When CdHg₂Zn₃O₆ (space group Cm) is calculated with PBEsol, the volume is 14.1 Å³/atom.

When T′-La₂CuO₄ (+1.5% [100] uniaxial strain, lateral dimensions fixed) is calculated with PET-OMAD-S (machine-learned potential), the energy relative to the unstrained cell is 2.660 meV/atom and the uniaxial stress, positive in tension is 3.851 GPa.

We ran r2SCAN on Zn₅SSe₄ (space group R3m) (+1% equibiaxial strain in (0001)) and found that its mean electron mass is 0.14 m_e.

We ran r²SCAN+rVV10 on Ga₂Al₄N₃Sb₃ (space group P3m1) (at p = 0.5 GPa) and found that its change in volume is -0.746 %.

When CdZnO2 (space group R3m) (+1.5% biaxial strain in the (10-10) plane) is calculated with PET-MAD-S 1.6 (machine-learned potential) (remark: without LO-TO splitting), the top optical phonon is 542 cm-1.

When Nb2C (space group P-3m1) (-0.5% biaxial strain in the (0001) plane) is calculated with r2SCAN, the lowest optical phonon at the zone centre (negative if imaginary) is 155.7 cm⁻¹.

When BeZnS₂ (space group R3m) (+3% equibiaxial strain in (0001)) is calculated with MACE-MPA-0 (machine-learned potential), the energy relative to the unstrained cell is 15.37 meV/atom and the mean in-plane stress, positive in tension is 4.575 GPa.

We ran PBE on K2LuAgI6 (space group Fm-3m) (remark: doubtful: it includes the strain energy of another functional's geometry) and found that its energy of formation is -1.23 eV/atom.

We ran MACE-MPA-0 (machine-learned potential) on PtSTe (space group Cm) (Pm configuration, 50% heteroatomic pairs) (remark: doubtful: it includes the strain energy of another functional's geometry) and found that its energy relative to the P21/m order is 48.85 meV/atom.

In the lab, BaSnGe3O9 (P-6c2) shows a volume of 15.04 Å³/atom (diffraction). When BaSnGe₃O₉ (space group P-6c2) is calculated with MACE-MPA-0 (machine-learned potential), the volume is 15.8 Å³/atom.

We ran r²SCAN+D3(BJ)-ATM on MoNbS₂Se₂ (space group P3m1) and found that its density of states within about 0.2 eV of the Fermi level is 0.450 states/eV per atom.

We ran PET-OMAD-S+D3(BJ) (machine-learned potential) on In₃GaTe₂Se₂ (space group P3m1) (uniaxial [1-100] strain of -4.5%) and found that its volume is 28.2 Å³/atom.

We ran LDA on ScIn2GaO6 (space group R3) and found that its bulk modulus is 195 GPa.

In experiments on unstrained YAlO3 (P63/mmc), the volume is 12.34 Å³/atom (diffraction). We ran SevenNet-0 (machine-learned potential) on YAlO3 (space group Imma) (-0.75% uniaxial strain along [001]) and found that its volume is 10.4 Å³/atom.

We ran WC on an isolated sheet of TaSnSe₄ and found that its density of states within about 0.2 eV of the Fermi level is 0.421 states/eV per atom.

When Cd₂SSe (space group R-3m) (at p = 0.5 GPa) is calculated with PBE (remark: doubtful), the density of states within about 0.2 eV of the Fermi level is 0.103 states/eV per atom.

When Ba₂RuTaO₆ (space group Fm-3m) is calculated with LDA, the net moment is 0.05 μB/atom.

When MgHgCu (space group Imma) is calculated with PBE, the energy of formation is -0.01 eV/atom.

When MgCdZnTe₃ (space group P3m1) is calculated with r2SCAN, the hole mass (harmonic mean over directions) is 0.284 m_e.

When InGaAlP₃ (space group Cc) is calculated with PET-OMAD-S+D3(BJ) (machine-learned potential), the energy of formation is -0.34 eV/atom.

When HfVO₄ (space group I-4m2) is calculated with optB88-vdW, the density of states within about 0.2 eV of the Fermi level is 0.576 states/eV per atom, the spin polarisation near the Fermi level is 98.66 % and the largest spin moment on one atom is 1.016 μB.

When GaAl2N3 (alloy, P63mc) is measured, the band gap is 4.87 eV (film, optical transmittance and reflectance). We ran LDA on GaAl₂N₃ (space group P6₃mc) and found that its calculated smallest direct gap is 3.388 eV.

When GaBO3 (R-3c) is measured, the volume is 8.53 Å³/atom (100 K, diffraction). When calcite-type GaBO3 (space group R-3c) is calculated with PBEsol, the volume is 8.6 Å³/atom.

We ran PET-OMat-S (machine-learned potential) on LaNi₂SnPb (space group I4mm) (remark: without LO-TO splitting) and found that its top optical phonon is 224 cm-1.